Computed values

Boltzmann equation in PET-MAD, on a structure that the potential relaxed and DFT didn't run on AsTe3Tl3 in No. 198, temperature: 300 finished: fractional contribution of the wave-like channel to κ_ph at T = 300 K from the BTE using a machine-learning potential (MLP) = 53.35 %, four-phonon scattering fraction for heat-carrying phonons at 300 K (BTE, MLIP) = 14.2 %, phonon mean free path at which the normalized cumulative κ_L reaches 0.5 (BTE with an MLFF, T = 300 K) = 4.7 nm, lattice thermal conductivity along the a axis at 300 K from the Boltzmann transport equation with a machine learning interatomic potential = 0.21 W m-1 K-1, phononic thermal conductivity κ_ph parallel to the crystallographic b axis at 300 K from the BTE with a machine learning potential (MLP) = 0.21 W m-1 K-1, MLIP-based BTE lattice thermal conductivity along c at 300 K = 0.21 W m-1 K-1
Boltzmann equation in PET-MAD, on a structure that the potential relaxed and DFT didn't run on wurtzite AlN in No. 186, temperature: 300 finished: fractional contribution of the wave-like channel to κ_ph at T = 300 K from the BTE using a machine-learning potential (MLP) = 0.06 %, four-phonon scattering fraction for heat-carrying phonons at 300 K (BTE, MLIP) = 2.1 %, phonon mean free path at which the normalized cumulative κ_L reaches 0.5 (BTE with an MLFF, T = 300 K) = 196.2 nm, lattice thermal conductivity along the a axis at 300 K from the Boltzmann transport equation with a machine learning interatomic potential = 286.62 W m-1 K-1, phononic thermal conductivity κ_ph parallel to the crystallographic b axis at 300 K from the BTE with a machine learning potential (MLP) = 286.62 W m-1 K-1, MLIP-based BTE lattice thermal conductivity along c at 300 K = 280.54 W m-1 K-1 [measured: thermal conductivity = 260 W/(m K) (wurtzite), thermal conductivity = 2.85 W/(cm K) (wurtzite, 300 K, highest measured value)]
Boltzmann equation in PET-MAD, on a structure that the potential relaxed and DFT didn't run on BaZr2CoNiBiSb2 in P3m1, temperature: 300 finished: fractional contribution of the wave-like channel to κ_ph at T = 300 K from the BTE using a machine-learning potential (MLP) = 3.00 %, four-phonon scattering fraction for heat-carrying phonons at 300 K (BTE, MLIP) = 4.0 %, phonon mean free path at which the normalized cumulative κ_L reaches 0.5 (BTE with an MLFF, T = 300 K) = 29.1 nm, lattice thermal conductivity along the a axis at 300 K from the Boltzmann transport equation with a machine learning interatomic potential = 4.07 W m-1 K-1, phononic thermal conductivity κ_ph parallel to the crystallographic b axis at 300 K from the BTE with a machine learning potential (MLP) = 4.07 W m-1 K-1, MLIP-based BTE lattice thermal conductivity along c at 300 K = 2.53 W m-1 K-1
Boltzmann equation in PET-MAD, on a structure that the potential relaxed and DFT didn't run on LaTa3O6 in P6322, temperature: 300 finished: fractional contribution of the wave-like channel to κ_ph at T = 300 K from the BTE using a machine-learning potential (MLP) = 1.73 %, four-phonon scattering fraction for heat-carrying phonons at 300 K (BTE, MLIP) = 5.5 %, phonon mean free path at which the normalized cumulative κ_L reaches 0.5 (BTE with an MLFF, T = 300 K) = 58.6 nm, lattice thermal conductivity along the a axis at 300 K from the Boltzmann transport equation with a machine learning interatomic potential = 22.56 W m-1 K-1, phononic thermal conductivity κ_ph parallel to the crystallographic b axis at 300 K from the BTE with a machine learning potential (MLP) = 22.56 W m-1 K-1, MLIP-based BTE lattice thermal conductivity along c at 300 K = 4.88 W m-1 K-1
Boltzmann equation in PET-MAD, on a structure that the potential relaxed and DFT didn't run on LaScSiPO3N3 in C2, temperature: 300 finished: fractional contribution of the wave-like channel to κ_ph at T = 300 K from the BTE using a machine-learning potential (MLP) = 6.10 %, four-phonon scattering fraction for heat-carrying phonons at 300 K (BTE, MLIP) = 4.3 %, phonon mean free path at which the normalized cumulative κ_L reaches 0.5 (BTE with an MLFF, T = 300 K) = 60.6 nm, lattice thermal conductivity along the a axis at 300 K from the Boltzmann transport equation with a machine learning interatomic potential = 6.14 W m-1 K-1, phononic thermal conductivity κ_ph parallel to the crystallographic b axis at 300 K from the BTE with a machine learning potential (MLP) = 4.74 W m-1 K-1, MLIP-based BTE lattice thermal conductivity along c at 300 K = 8.08 W m-1 K-1
Boltzmann equation in PET-MAD, on a structure that the potential relaxed and DFT didn't run on Ba6O8Pb in No. 225, temperature: 300 finished: fractional contribution of the wave-like channel to κ_ph at T = 300 K from the BTE using a machine-learning potential (MLP) = 25.56 %, four-phonon scattering fraction for heat-carrying phonons at 300 K (BTE, MLIP) = 11.0 %, phonon mean free path at which the normalized cumulative κ_L reaches 0.5 (BTE with an MLFF, T = 300 K) = 3.8 nm, lattice thermal conductivity along the a axis at 300 K from the Boltzmann transport equation with a machine learning interatomic potential = 1.51 W m-1 K-1, phononic thermal conductivity κ_ph parallel to the crystallographic b axis at 300 K from the BTE with a machine learning potential (MLP) = 1.51 W m-1 K-1, MLIP-based BTE lattice thermal conductivity along c at 300 K = 1.51 W m-1 K-1
Boltzmann equation in PET-MAD, on a structure that the potential relaxed and DFT didn't run on Ga4InN5 in No. 160, temperature: 300 finished: fractional contribution of the wave-like channel to κ_ph at T = 300 K from the BTE using a machine-learning potential (MLP) = 0.00 %, four-phonon scattering fraction for heat-carrying phonons at 300 K (BTE, MLIP) = 6.0 %, phonon mean free path at which the normalized cumulative κ_L reaches 0.5 (BTE with an MLFF, T = 300 K) = 141.2 nm, lattice thermal conductivity along the a axis at 300 K from the Boltzmann transport equation with a machine learning interatomic potential = 98.31 W m-1 K-1, phononic thermal conductivity κ_ph parallel to the crystallographic b axis at 300 K from the BTE with a machine learning potential (MLP) = 98.31 W m-1 K-1, MLIP-based BTE lattice thermal conductivity along c at 300 K = 44.98 W m-1 K-1 [measured: Ga4InN5 (alloy, P63mc): thermal conductivity = 4.7 W/(m K) (film, doped, 125 nm, along c, 295 K, time-domain thermoreflectance)]
Boltzmann equation in PET-MAD, on a structure that the potential relaxed and DFT didn't run on Cu10O6Sr in No. 14, temperature: 300 finished: fractional contribution of the wave-like channel to κ_ph at T = 300 K from the BTE using a machine-learning potential (MLP) = 41.61 %, four-phonon scattering fraction for heat-carrying phonons at 300 K (BTE, MLIP) = 14.1 %, phonon mean free path at which the normalized cumulative κ_L reaches 0.5 (BTE with an MLFF, T = 300 K) = 7.5 nm, lattice thermal conductivity along the a axis at 300 K from the Boltzmann transport equation with a machine learning interatomic potential = 1.25 W m-1 K-1, phononic thermal conductivity κ_ph parallel to the crystallographic b axis at 300 K from the BTE with a machine learning potential (MLP) = 0.98 W m-1 K-1, MLIP-based BTE lattice thermal conductivity along c at 300 K = 1.01 W m-1 K-1
Boltzmann equation in PET-MAD, on a structure that the potential relaxed and DFT didn't run on SrLaCuHgO4 in P2/m, temperature: 300, grain: 50 finished: fractional contribution of the wave-like channel to κ_ph at T = 300 K from the BTE using a machine-learning potential (MLP) = 2.06 %, four-phonon scattering fraction for heat-carrying phonons at 300 K (BTE, MLIP) = 15.7 %, phonon mean free path at which the normalized cumulative κ_L reaches 0.5 (BTE with an MLFF, T = 300 K) = 71.7 nm, lattice thermal conductivity along the a axis at 300 K from the Boltzmann transport equation with a machine learning interatomic potential = 5.40 W m-1 K-1, phononic thermal conductivity κ_ph parallel to the crystallographic b axis at 300 K from the BTE with a machine learning potential (MLP) = 6.53 W m-1 K-1, MLIP-based BTE lattice thermal conductivity along c at 300 K = 10.83 W m-1 K-1
Boltzmann equation in PET-MAD, on a structure that the potential relaxed and DFT didn't run on Lu2O7Si2 in No. 12, temperature: 300 finished: fractional contribution of the wave-like channel to κ_ph at T = 300 K from the BTE using a machine-learning potential (MLP) = 2.81 %, four-phonon scattering fraction for heat-carrying phonons at 300 K (BTE, MLIP) = 11.9 %, phonon mean free path at which the normalized cumulative κ_L reaches 0.5 (BTE with an MLFF, T = 300 K) = 56.0 nm, lattice thermal conductivity along the a axis at 300 K from the Boltzmann transport equation with a machine learning interatomic potential = 8.93 W m-1 K-1, phononic thermal conductivity κ_ph parallel to the crystallographic b axis at 300 K from the BTE with a machine learning potential (MLP) = 5.91 W m-1 K-1, MLIP-based BTE lattice thermal conductivity along c at 300 K = 7.90 W m-1 K-1 [measured: thermal conductivity = 8.7 W/(m K) (polycrystal, 295 K, steady-state thermoreflectance), thermal conductivity = 4.4 W/(m K) (295 K)]
Boltzmann equation in PET-MAD, on a structure that the potential relaxed and DFT didn't run on As2GaKS2SiZn2 in No. 156, temperature: 300 finished: fractional contribution of the wave-like channel to κ_ph at T = 300 K from the BTE using a machine-learning potential (MLP) = 1.49 %, four-phonon scattering fraction for heat-carrying phonons at 300 K (BTE, MLIP) = 7.2 %, phonon mean free path at which the normalized cumulative κ_L reaches 0.5 (BTE with an MLFF, T = 300 K) = 36.1 nm, lattice thermal conductivity along the a axis at 300 K from the Boltzmann transport equation with a machine learning interatomic potential = 8.97 W m-1 K-1, phononic thermal conductivity κ_ph parallel to the crystallographic b axis at 300 K from the BTE with a machine learning potential (MLP) = 8.97 W m-1 K-1, MLIP-based BTE lattice thermal conductivity along c at 300 K = 3.27 W m-1 K-1
Boltzmann equation in PET-MAD, on a structure that the potential relaxed and DFT didn't run on Ba2GaRbTe4 in No. 62, temperature: 300 finished: fractional contribution of the wave-like channel to κ_ph at T = 300 K from the BTE using a machine-learning potential (MLP) = 58.62 %, four-phonon scattering fraction for heat-carrying phonons at 300 K (BTE, MLIP) = 16.2 %, phonon mean free path at which the normalized cumulative κ_L reaches 0.5 (BTE with an MLFF, T = 300 K) = 2.5 nm, lattice thermal conductivity along the a axis at 300 K from the Boltzmann transport equation with a machine learning interatomic potential = 0.30 W m-1 K-1, phononic thermal conductivity κ_ph parallel to the crystallographic b axis at 300 K from the BTE with a machine learning potential (MLP) = 0.24 W m-1 K-1, MLIP-based BTE lattice thermal conductivity along c at 300 K = 0.27 W m-1 K-1
Boltzmann equation in PET-MAD, on a structure that the potential relaxed and DFT didn't run on Mg12Se2S21 in P3, temperature: 300 finished: fractional contribution of the wave-like channel to κ_ph at T = 300 K from the BTE using a machine-learning potential (MLP) = 40.59 %, four-phonon scattering fraction for heat-carrying phonons at 300 K (BTE, MLIP) = 13.0 %, phonon mean free path at which the normalized cumulative κ_L reaches 0.5 (BTE with an MLFF, T = 300 K) = 5.1 nm, lattice thermal conductivity along the a axis at 300 K from the Boltzmann transport equation with a machine learning interatomic potential = 1.61 W m-1 K-1, phononic thermal conductivity κ_ph parallel to the crystallographic b axis at 300 K from the BTE with a machine learning potential (MLP) = 1.61 W m-1 K-1, MLIP-based BTE lattice thermal conductivity along c at 300 K = 1.39 W m-1 K-1
Boltzmann equation in PET-MAD, on a structure that the potential relaxed and DFT didn't run on AlAs2Be4KP2 in No. 119, temperature: 300 finished: fractional contribution of the wave-like channel to κ_ph at T = 300 K from the BTE using a machine-learning potential (MLP) = 4.94 %, four-phonon scattering fraction for heat-carrying phonons at 300 K (BTE, MLIP) = 15.4 %, phonon mean free path at which the normalized cumulative κ_L reaches 0.5 (BTE with an MLFF, T = 300 K) = 16.3 nm, lattice thermal conductivity along the a axis at 300 K from the Boltzmann transport equation with a machine learning interatomic potential = 7.76 W m-1 K-1, phononic thermal conductivity κ_ph parallel to the crystallographic b axis at 300 K from the BTE with a machine learning potential (MLP) = 7.76 W m-1 K-1, MLIP-based BTE lattice thermal conductivity along c at 300 K = 1.57 W m-1 K-1
Boltzmann equation in PET-MAD, on a structure that the potential relaxed and DFT didn't run on Cl8MgRb6 in No. 225, temperature: 300 finished: fractional contribution of the wave-like channel to κ_ph at T = 300 K from the BTE using a machine-learning potential (MLP) = 16.61 %, four-phonon scattering fraction for heat-carrying phonons at 300 K (BTE, MLIP) = 15.1 %, phonon mean free path at which the normalized cumulative κ_L reaches 0.5 (BTE with an MLFF, T = 300 K) = 15.2 nm, lattice thermal conductivity along the a axis at 300 K from the Boltzmann transport equation with a machine learning interatomic potential = 1.03 W m-1 K-1, phononic thermal conductivity κ_ph parallel to the crystallographic b axis at 300 K from the BTE with a machine learning potential (MLP) = 1.03 W m-1 K-1, MLIP-based BTE lattice thermal conductivity along c at 300 K = 1.03 W m-1 K-1
Boltzmann equation in PET-MAD, on a structure that the potential relaxed and DFT didn't run on SZn in No. 186, temperature: 300 finished: fractional contribution of the wave-like channel to κ_ph at T = 300 K from the BTE using a machine-learning potential (MLP) = 0.18 %, four-phonon scattering fraction for heat-carrying phonons at 300 K (BTE, MLIP) = 22.0 %, phonon mean free path at which the normalized cumulative κ_L reaches 0.5 (BTE with an MLFF, T = 300 K) = 435.6 nm, lattice thermal conductivity along the a axis at 300 K from the Boltzmann transport equation with a machine learning interatomic potential = 41.71 W m-1 K-1, phononic thermal conductivity κ_ph parallel to the crystallographic b axis at 300 K from the BTE with a machine learning potential (MLP) = 41.71 W m-1 K-1, MLIP-based BTE lattice thermal conductivity along c at 300 K = 42.37 W m-1 K-1 [measured: SZn (wurtzite, P63mc): thermal conductivity = 27 W/(m K) (in the basal plane); SZn (zincblende, F-43m): thermal conductivity = 26.4 W/(m K) (273 K, natural mineral)]